DFT-PBEsol gives neutral Zr on the Hf site (Zr(Hf)) in ordered Zr0.75Hf0.25O2 in P-4m2, tetragonal (simulation box of 48 atoms) a mean radial displacement of the defect's first coordination shell (positive outward) of 0.019 Å and a largest atomic shift in the host crystal of 0.019 Å. r2SCAN+D3(BJ) predicts that ordered Hf0.5Zr0.5SeTe in P2/m, monoclinic has a mean interlayer distance of 6.571 Å. optB88-vdW gives a (100) slab of PdSi2Ti in Pmn21, orthorhombic (7.8 Å thick) (remark: doubtful: it includes the strain energy of another functional's geometry) a surface energy of 1.24 J m-2. DFT-r2SCAN gives a (0001) slab of hexagonal Na3Sb (4.8 Å thick) an electron affinity χ of 1.81 eV. Experiment gives Na3Sb (hexagonal, P63/mmc) an electron affinity of 2.5 eV (n-type). WC gives a neutral Sb-on-Bi antisite in a sheet of BiSbSeTe2 (35-atom cell) an ionization potential (IP) of 5.23 eV. r2SCAN+SOC gives CMoSi in I4mm, tetragonal a density of states N(E) averaged over approximately E_F ± 0.4 eV of 0.557 states/eV per atom. DFT-PBE predicts that a (010) slab of ordered AlP0.2As0.6Sb0.2 in Imm2, orthorhombic (4.1 Å thick) has a mean nearest-neighbor separation of 2.413 Å, a slab thickness between the outermost nuclei of 3.748 Å and a closest atom–atom distance of 2.300 Å. DFT-PBEsol gives a (11-20) slab of Ba2Si6Sr in P-3m1, trigonal (6.0 Å thick) a vacuum work function of 3.47 eV. DFT-PBEsol gives a nanosheet of Sb2Se3 an ionization potential (IP) of 5.16 eV. DFT (LDA) gives a sheet of ZrTaSnS6 in Cm (1 layer) a vacuum work function of 5.88 eV. DFT-PBEsol gives ZrGeSb in P4/nmm a volume per atom of 20.5 Å3/atom. DFT-PBEsol gives ordered Zr0.5Ti0.5O2 in Pnc2, orthorhombic a lattice parameter a of 5.007 Å, a unit-cell edge length b of 4.815 Å and a c lattice constant of 5.592 Å. DFT-PBEsol gives Pb on the Cr site (Pb(Cr)) in ordered Na0.5Li0.5CrF4 in Immm, orthorhombic (1-in-6 replacement) a net spin magnetization integrated over the cell of 14 Bohr magnetons and a largest single-site spin moment (m_max) of 2.318 Bohr magnetons. rev-vdW-DF2 predicts that a nanosheet of HfSTe in P3m1, trigonal (2-layer slab) (remark: doubtful) has a vacuum work function of 4.23 eV. DFT-PBEsol predicts that InGa3PSb3 in Pm has a volume per atom of 27.8 Å3/atom. DFT-PBEsol predicts that BFe in Pnma, orthorhombic has a volume per atom of 7.7 Å3/atom. When it is measured, the volume is 8.23 Å³/atom (300 K, diffraction). r2SCAN+D3(BJ) gives a slab model of the (100) surface of AlNaSi (t ≈ 8 Å, outermost Al atoms replaced with Sn) a calculated energy band gap of 0.00 eV. DFT-PBE gives the (100) surface of TiCuAl4 in P4/nmm (6.0 Å film) a surface energy of 1.09 J m-2. SevenNet-l3i5+D3(BJ) (machine-learned potential) gives H4MgCdO4 in C2/m a compression modulus of 59 GPa. DFT (LDA) predicts that a (110) slab of AgInNaY in P4mm, tetragonal (7.7 Å thick) (remark: doubtful: it includes the strain energy of another functional's geometry) has a surface energy of 0.90 J m-2. MACE-MPA-0 (machine-learned potential) gives MoO12Te3 in P4/mmm, tetragonal a volume per atom of 14.0 Å3/atom. HSE06@PBE predicts that a (11-20) slab of ordered In0.5Ga0.5P in P3m1, trigonal (4.0 Å thick) has an electron affinity χ of 3.53 eV. HSE06@PBE gives S4SeTeZn6 in P3m1, trigonal (remark: doubtful) a calculated maximum bandgap in the neighbourhood of the Fermi energy of 1.071 eV. Stillinger-Weber (force field) predicts that ordered CdSe0.375S0.125Te0.5 in P3m1, trigonal has a G_H of 24.80 GPa, a Young's modulus E in the Hill approximation of 63.43 GPa, an elastic constant C11 of 81.13 GPa, an elastic constant C12 of 32.13 GPa, an elastic constant C13 of 28.99 GPa and an elastic constant C33 of 88.08 GPa. PET-OMat-S (machine-learned potential) gives a neutral Co interstitial in Au5CoSn6 in P-3m1 (36-atom cell, from the pure elements) a formation energy E_f of -0.01 eV. rev-vdW-DF2 predicts that a neutral vacant Sn site (Vac(Sn)) in BiSbSnTe4 in R3m, rhombohedral (28-atom supercell, elemental reference states) has a formation energy E_f of 1.29 eV. DFT (LDA) predicts that TiO2 in Pnma has a calculated lowest direct bandgap of 3.325 eV. As measured, TiO2 (anatase, I41/amd) has a smallest direct gap of 3.5 eV. DFT-PBEsol gives a (11-20) slab of AlGaInN3 in P3m1, trigonal (9.8 Å thick) a surface energy of 1.59 J m-2. PBE+D3(BJ) predicts that Se on the S site (Se(S)) in Be5O4S in R3m, rhombohedral (1-in-4 replacement) (remark: doubtful: it includes the strain energy of another functional's geometry) has an energy of substitution of 2.11 eV. DFT-r2SCAN gives the (11-20) surface of MgCdAsCl in P3m1 (8.8 Å film) (remark: doubtful: the cells may differ in a second way, such as a distortion that only some of them made, so their differences needn't come from the stated change) an ionization potential (IP) of 5.58 eV. DFT-r2SCAN predicts that C substituting for S (4-fold site) in KCu4S3 in P4/mmm (1 in 12) has a density of states N(E) averaged over approximately E_F ± 0.4 eV of 0.449 states/eV per atom. DFT-PBEsol gives a (001) slab of O3SrZr in Pnma, orthorhombic (5.8 Å thick) a surface energy of 1.13 J m-2.